GGA-PBEsol predicts that TiSi$_{2}$C$_{3}$ in P3m1, no. 156 (-4.5% biaxial strain parallel to (0001), zero out-of-plane strain) has a theoretical smallest direct gap of 0.973 eV. GGA-PBEsol gives ordered In$_{0.5}$Al$_{0.5}$As$_{0.5}$P$_{0.5}$ in R3m, no. 160 a volume of 24.0 Å³/atom. r²SCAN predicts that ordered Cd$_{0.5}$Zn$_{0.5}$Se$_{0.75}$Te$_{0.25}$ in Cm, no. 8 ((001)-plane biaxial strain: -1.5%) has a longest distance from Zn to its first shell of neighbours of 2.598 Å and a strain normal to the (001) plane of 1.526 %. GGA-PBEsol predicts that PtAu$_{2}$Ag in F-43m, no. 216 has a density of 17.65 g/cm³, a mean distance to the nearest neighbour of 2.771 Å, a lattice constant a of 6.400 Å and a mean distance from the Pt site to its 8 nearest neighbours of 2.771 Å. GGA-PBE predicts that MgCu$_{4}$Si in P-6m2, no. 187 (pressure: 10 GPa) has a volume of 12.1 Å³/atom. PET-OMat-S (machine-learned potential) gives Re$_{3}$WSe$_{2}$Te$_{6}$ in P3m1, no. 156 (remark: doubtful: it includes the strain energy of another functional's geometry) a formation energy of 0.05 eV/atom. GGA-PBEsol predicts that ordered CaSe$_{0.5}$Te$_{0.5}$ in R3m, no. 160 has a theoretical band gap of 2.52 eV. r²SCAN gives ordered Si$_{0.5}$Sn$_{0.5}$ in Cm, no. 8 a lattice constant a of 14.04 Å, a lattice constant b of 4.210 Å, a lattice constant c of 6.021 Å, a density of 4.533 g/cm³, a mean distance to the nearest neighbour of 2.493 Å and a β of the conventional cell of 115.0 °. PBE0 predicts that α-GeTe in R3m, no. 160 has a theoretical smallest direct gap of 1.216 eV. GFN1-xTB (tight binding) predicts that 8H-SiC in P63mc (+1.5% biaxial strain in the (10-10) plane) has a volume of 11.5 Å³/atom. As measured, unstrained SiC (8-layer polytype, P63mc) has a volume of 10.34 Å³/atom (diffraction). PBE+D3(BJ) gives BiCuBr$_{2}$I$_{2}$ in P2/m, no. 10 (pressure: 1.5 GPa) a volume of 29.9 Å³/atom. GGA-PBE gives NiAs-type MnSe ((0001)-plane biaxial strain: +2%) a theoretical smallest direct gap of 0.516 eV. Experiment gives MnSe (F-43m) a band gap of 3.4 eV (film). GGA-PBE predicts that ordered Sr$_{0.5}$Ca$_{0.5}$TiO$_{3}$ in Cmmm, no. 65 ((001)-plane biaxial strain: -2%) has an energy relative to the unstrained cell of 9.400 meV/atom and a mean in-plane stress, positive in tension of -6.204 GPa. GGA-PBEsol predicts that ordered Hf$_{0.5}$Ti$_{0.5}$NbC$_{2}$ in C2/m, no. 12 has a volume of 11.0 Å³/atom. GGA-PBE predicts that Ru$_{2}$CrLi in Fm-3m, no. 225 has a volume of 12.4 Å³/atom. GGA-PBEsol gives BaTeSe in Fmmm, no. 69 a lowest optical phonon at the zone centre (negative if imaginary) of -40.95 cm⁻¹.